Calculations on Ti3W3Ru7 in R3m (+2.4% biaxial strain in the (0001) plane, other dimensions held) with DFT (PBEsol) yield a D(E) averaged from about 0.4 eV below to about 0.4 eV above EF of 1.252 states/eV per atom, an elastic strain energy of 28.69 meV atom⁻¹ and a half-trace of the in-plane stress tensor (compression negative) of 12.62 GPa. Calculations on PtPdAuIn in Pmm2 (+1% biaxial strain in the (001) plane) with DFT (PBE) yield a unit cell dimension a of 3.063 Å, a unit cell dimension b of 3.866 Å, a cell parameter along the c axis of 5.876 Å, a D_calc of 14.64 g/cm3, a mean nearest-neighbor separation of 2.861 Å and a smallest first-neighbour distance of palladium of 2.864 Å. With DFT (PBE), we obtain for orthorhombic AlNbO4 (aluminium niobate) in Cmmm a CBM effective mass of 0.85 m_0. Calculations on monoclinic NbInBa4O8 in C2/m with HSE06@PBE yield a calculated band gap of 4.30 eV. Calculations on CuNi in P-6m2 (at 5 GPa) with DFT (PBE) (remark: doubtful) yield a magnetic moment of 0.06 μ_B/atom. With DFT (PBEsol), we obtain for WSe3 in P6/mmm a D_calc of 5.497 g/cm3, a mean nearest-neighbor separation of 2.450 Å, a unit cell dimension a of 9.510 Å, a cell parameter along the c axis of 4.869 Å and an average distance from the Se site to its 2 nearest neighbors of 2.455 Å. With DFT (PBE), we obtain for hexagonal AlSc2As3 in P-6m2 (remark: doubtful: it includes the strain energy of another functional's geometry) an E_f of -0.85 eV atom⁻¹. With PBE+D3, we obtain for orthorhombic SnGe9 in Imm2 an E_f of 0.02 eV atom⁻¹. Calculations on tetragonal Sc2PCl3 in P4/mmm (-1.5% [110] uniaxial strain) with DFT (PBEsol) yield a calculated band gap of 0.00 eV. When Mn3IrN (Pm-3m) is measured, the volume is 11.98 Å³/atom (diffraction). Calculations on cubic Mn3IrN in Pm-3m with SevenNet-0 (machine-learned potential) yield a V/N of 11.9 Å³/atom. With PBEsol+D3(BJ), we obtain for orthorhombic GaCsBrF2 in Imm2 a calculated band gap of 3.13 eV. With DFT (PBEsol), we obtain for orthorhombic Li3TlSe2 in Cmme an E_f of -0.67 eV atom⁻¹. Calculations on orthorhombic Zn3MgO4 in Pmm2 (+1.5% (001) biaxial strain) with revPBE (remark: doubtful) yield a harmonic mean of the directional hole effective masses of 0.680 m_0. Calculations on tetragonal Ru2CaSrO6 in I-42m (-1.5% (100) biaxial strain) with MACE-MPA-0 (machine-learned potential) yield a V/N of 12.1 Å³/atom. With MACE-MPA-0 (machine-learned potential), we obtain for HfPtS2Se2 in C2/m (remark: doubtful: it includes the strain energy of another functional's geometry) an E_f of -0.82 eV atom⁻¹. Calculations on tetragonal Hg5S3Se2 in I-4m2 (constrained to the Cd5S3Se2 lattice) with DFT (PBEsol) yield a bulk modulus B of 64 GPa. In experiments on HfZn2 (Fd-3m), the Debye temperature is 289 K (cubic Laves phase, MgCu2 type, polycrystal, calorimetric, at 0 K, zero field). With r2SCAN meta-GGA, we obtain for C15 HfZn2 in Fd-3m a polycrystalline Poisson's ratio ν (Hill average) of 0.262, a polycrystalline longitudinal sound velocity of 4.480 km/s, a polycrystalline transverse sound velocity of 2.543 km/s and an elastic Debye temperature θD of 333.1 K. Calculations on Pb3HfNb2O9 in Cmmm with DFT (PBE) yield a V/N of 13.9 Å³/atom. Measurements on FeCr2S4 (Fd-3m) find a = 9.98 Å (cubic spinel, 15 K, neutron powder diffraction) and a density of 3.832 g/cm³ (spinel, from unit cell). Calculations on spinel iron thiochromite with DFT (PBE) yield a unit cell dimension a of 9.896 Å, a D_calc of 3.949 g/cm3, a mean nearest-neighbor separation of 2.313 Å, a smallest first-neighbour distance of sulfur of 2.279 Å and a longest center-to-vertex distance in the S coordination polyhedron of 2.398 Å. Calculations on NaBiS2 in Fddd with r2SCAN+D3(BJ) yield a V/N of 22.9 Å³/atom. Calculations on monoclinic InNaI2O6 in Pc (+0.75% (001) biaxial strain) with DFT (PBEsol) yield a V/N of 21.6 Å³/atom. With r2SCAN meta-GGA, we obtain for orthorhombic CuLaSrO4 in Cmmm (-2.4% biaxial strain parallel to (001), zero out-of-plane strain) a D(E) averaged from about 0.4 eV below to about 0.4 eV above EF of 0.239 states/eV per atom, an elastic strain energy of 17.58 meV atom⁻¹ and a half-trace of the in-plane stress tensor (compression negative) of -9.079 GPa. When GaSb (F-43m) is measured, the bulk modulus is 56.35 GPa (zincblende, single crystal, 300 K). With PET-MAD-S 1.6 (machine-learned potential), we obtain for zinc-blende GaSb in F-43m a bulk modulus B of 49 GPa. With r2SCAN meta-GGA, we obtain for tetragonal ScTaO4 (scandium orthotantalate) in P-4m2 (remark: doubtful) a CBM effective mass of 0.72 m_0.